## S2 Sn3 Te1 in I4/mmm, No. 139, with the lattice vectors of Pb3S2Te
LDA results
mean nearest-neighbor separation: 2.876 Å
avg. NN distance at the Sn site (6 neighbors): 3.023 Å

## Mg1 Ni1 Zn1 in Imma, No. 74, -1.5% strain applied along the [100] axis
PBEsol results
density of states within about 0.2 eV of the Fermi energy: 0.429 states/eV per atom
E(ε) − E(0): 1.537 meV per atom
applied uniaxial stress (σ > 0 for tension): -2.327 GPa

## Lu2CH2 in I-4m2, No. 119
PBEsol results
volume: 19.3 A^3/atom

## Co1 Ni1 Si4 in P4/mmm, No. 123
WC results
density of states within about 0.2 eV of the Fermi energy: 0.200 states/eV per atom

## SiC in P21
PBEsol results
bulk elastic modulus: 142 GPa
measured: SiC (phase not stated): bulk modulus 214 GPa (ceramic, armour-grade tile, density 3.152 g/cm3, ultrasonic)

## Ge2 Hf1 O8 Si1 in Imm2, No. 44, external pressure of 4 GPa
PET-OMat-S (machine-learned potential) results
volume: 9.9 A^3/atom

## SnSSe, sheet, +1.5% uniaxial strain in its plane, at right angles to a shortest lattice vector
vdW-DF2 results
calculated lowest direct band-gap energy E_dir: 0.967 eV

## B12 K1 Si1 in P4/mmm, No. 123
SevenNet-l3i5 (machine-learned potential) results
volume: 10.4 A^3/atom

## SnSi5C2Ge4 in Cm
r2SCAN results
ΔE_f: 0.22 eV/atom

## F1 H3 Na4 in P4/mmm, No. 123
BLYP+D3(BJ) results
volume: 12.1 A^3/atom

## Ba1 P2 Zn2 in P-3m1, No. 164
LDA results
volume: 20.8 A^3/atom
measured: Ba1 P2 Zn2 (I4/mmm): volume 21.37 Å³/atom (diffraction)

## O6 Pb2 Ti1 Zr1 in Pmm2, No. 25, (010) biaxial strain, ε = +1%
r2SCAN results
remark: doubtful: it includes the strain energy of another functional's geometry
E(ε) − E(0): 4.724 meV per atom

## Fe1 Pd1 in R-3m, No. 166
vdW-DF results
density of states within about 0.2 eV of the Fermi energy: 0.905 states/eV per atom
mean magnitude of the group velocity on the Fermi surface: 3.729 10⁵ m/s
spin polarisation near the Fermi level: -70.86 %
largest local spin magnetic moment μ_spin: 2.956 μB
measured: Fe1 Pd1 (CuAuI type, P4/mmm): ordered moment 2.85 μB (for Fe)

## Ge1 Se2 Sn1 in Pmc2_1, No. 26, -4.5% strain applied along the [100] axis
r2SCAN+rVV10 results
remark: without LO-TO splitting
ω_max(Γ): 229 cm-1

## S1 Sn1, 2D sheet, with the lattice vectors of SnSe
LDA results
electron affinity (EA): 3.76 eV

## As1 Hg4 in R-3m, No. 166
PBEsol results
volume: 22.3 A^3/atom

## Ni2In-type Cu2In
r2SCAN results
calculated band gap E_g: 0.00 eV

## Ga2 In1 N3 in Cm, No. 8, (001) biaxial strain, ε = +3%
PET-OMat-S (machine-learned potential) results
volume: 13.7 A^3/atom

## Ba1 Ge1 O2, 2D sheet
rev-vdW-DF2 results
calculated band gap E_g: 1.76 eV

## 1T-HfS2 in P-3m1, +2.25% shear strain between [1-100] and [11-20]
optB88-vdW results
E(ε) − E(0): 2.070 meV per atom
σ_shear: 1.320 GPa

## TaNb3N4 in P-6m2, +0.5% biaxial strain in the (10-10) plane
PBEsol results
unit cell dimension c: 11.10 Å
crystal density: 10.19 g/cm3
mean nearest-neighbor separation: 2.193 Å
shortest N–X distance (X in the first shell): 2.192 Å
longest N–X distance (X = first-shell neighbor): 2.209 Å
out-of-plane strain ε_⊥ for the (10-10) orientation: -0.326 %

## BaNi2PAs in P4mm, spins alternating (110) planes
PBE results
largest local spin magnetic moment μ_spin: 0.005 μB
total energy relative to the FM-initialised calculation: 9.44 meV per Ni atom

## Au3In2 in P-3m1, +1.2% biaxial strain in the (0001) plane
PBE results
a: 4.752 Å
unit cell dimension c: 5.715 Å
crystal density: 12.19 g/cm3
mean nearest-neighbor separation: 2.832 Å
shortest In–X distance (X in the first shell): 2.801 Å
longest In–X distance (X = first-shell neighbor): 3.443 Å
measured: unstrained Au3In2 (P-3m1): a = 4.537, c = 5.659 Å (X-ray diffraction)

## Br1 Cu1 Mg1 Sb1 in P4/mmm, No. 123
PBEsol+D3(BJ) results
density of states within about 0.2 eV of the Fermi energy: 0.606 states/eV per atom
mean magnitude of the group velocity on the Fermi surface: 4.417 10⁵ m/s